DFT results

Crystal	Symmetry	Case	measured	Method	Remark	Result
LaLu5IrS2	Amm2	-	-	DFT-PBEsol	without LO-TO splitting	top zone-centre optical mode 208 1/cm
Pt4Ni3Ga	I4/mmm, #139	-	-	MACE-MPA-0 (machine-learned potential)	-	E_form -0.26 eV per atom
MnO	R-3m, #166	ε_biax = -3.6% in the (0001) plane	unstrained MnO (Fm-3m): volume 10.98 Å³/atom (diffraction)	DFT-r2SCAN	-	volume 10.3 Å3/atom
Ba2GeS3	C2/c	-	-	BLYP	-	volume 32.0 Å3/atom
VRh	P4/mmm	-	-	mTASK	-	density of electronic states g(E) within roughly 0.2 eV on either side of the Fermi level 0.952 states/eV per atom; Fermi-surface average of vF 4.932 10⁵ m/s
Pb4Cd2O4BrCl3	P1	+1.5% biaxial strain in the (010) plane	-	r²SCAN+rVV10+SOC	-	theoretical lowest direct band-gap energy E_dir 2.621 eV
HgMg4S5	I-4, #82	uniaxial [110] strain of +1.5%	-	HSE12	-	theoretical band gap 3.74 eV
Fe2Co5Ni5	C2/m, #12	-	-	DFT-HSE06	doubtful: it includes the strain energy of another functional's geometry	E_form -0.12 eV per atom